formula & symmetry & system & method & remark & ionization potential (IP) [eV] & measured \\
\hline
zinc blende aluminum monophosphide(1 1 0) surface & - & film 9.7 angstroms in thickness & RPBE+D3 & - & 5.65 & - \\
zinc blende gallium(III) antimonide(1 1 0) surface & #216 & film 8.6 angstroms in thickness & HSE06 & - & 4.91 & ionisation energy 4.76 eV (single crystal, (110) face, photoelectric threshold) \\
wurtzite AlN & P63mc & (10-10) surface, 13.5 Å film & TPSS & - & 5.61 & AlN (P63mc): ionisation energy 9.5 eV (air-exposed epitaxial film, unchanged after sputter and anneal, synchrotron ARUPS) \\
monoclinic In$_{3}$Se$_{2}$S & #8 & 2D slab, layer number N = 1 & vdW-DF2 & - & 6.22 & - \\
B2 potassium iodide(1 1 0) surface & - & film 9.2 angstroms in thickness & r²SCAN+D4 & - & 5.23 & KI (Fm-3m): ionisation energy 7.19 eV (photoelectric threshold) \\
beta-tritin tetranitride(0001) surface & - & film 8.6 angstroms in thickness & PBEsol & doubtful: the cell's symmetry or starting geometry may have kept it from a lower structure & 5.79 & Sn3N4 (Fd-3m): ionisation energy 5.9 eV (film) \\
monoclinic BaNCSCl(0 1 0) surface & #11 & film 11.4 angstroms in thickness & PBE & - & 5.57 & - \\
W2Se3Te & C2/m & sheet, 2 layers & vdW-DF-cx & - & 4.61 & - \\